First-principles data

We ran LDA on a free-standing 2D crystal of HfTaS2Se2 (+1.2% biaxial strain in its plane) and found that its work function Φ is 5.2 eV. We ran HLE17 on TaMoReSe6 (space group Cm) (remark: doubtful) and found that its CBM effective mass is 2.14 mₑ. When tetragonal HfMn2Ni9 (space group P4/mmm) is calculated with r²SCAN+rVV10, the magnetic moment per atom is 0.9 μ_B/atom. When hexagonal BaHTeI (space group P6_3mc) is calculated with PBEsol, the c44 is 8.89 GPa. We ran PBEsol+DMFT on orthorhombic TiAl2 (space group Cmcm) and found that its maximum long-time d-shell magnetic moment in the paramagnetic phase is 0.227 Bohr magnetons, its largest instantaneous d-shell magnetic moment is 1.666 Bohr magnetons and its quasiparticle mass renormalization is 1.174. We ran PBEsol on Ba2PbAsBi (space group Cmc21) (remark: doubtful: the gap is so narrow that the bands may be crossed or inverted) and found that its computed VBM–CBM gap is 0.1 eV. We ran TPSSh on monoclinic manganese diiodide (space group C2/m) (on the lattice of MnAt2) and found that its magnetic moment per atom is 0.0 μ_B/atom. When hexagonal Ag2PbHfO4 (space group P-6m2) is calculated with PBEsol, the average volume per atom is 16 Å3/atom. When C6H4N2O4 (space group P21/c) (at 3 GPa) is calculated with PET-OMAD-S+D3(BJ) (machine-learned potential), the average volume per atom is 9 Å3/atom. In experiments on C6H4N2O4 (P21/c) at ambient pressure, the volume is 10.37 Å³/atom (90 K, diffraction). When Pb2Cd6Se7S (space group Cm) (on the lattice of Pb2Sn6Se7S) is calculated with r²SCANh, the computed smallest direct gap is 1.464 eV. We ran BEEF-vdW on Sn8Si7C (space group R3m) (at 1 GPa) and found that its computed VBM–CBM gap is 0.0 eV. We ran PBEsol on Bi2MoO6 (space group Aea2) and found that its average volume per atom is 14 Å3/atom. As measured, Bi2MoO6 (Pca21) has a volume of 13.62 Å³/atom (diffraction).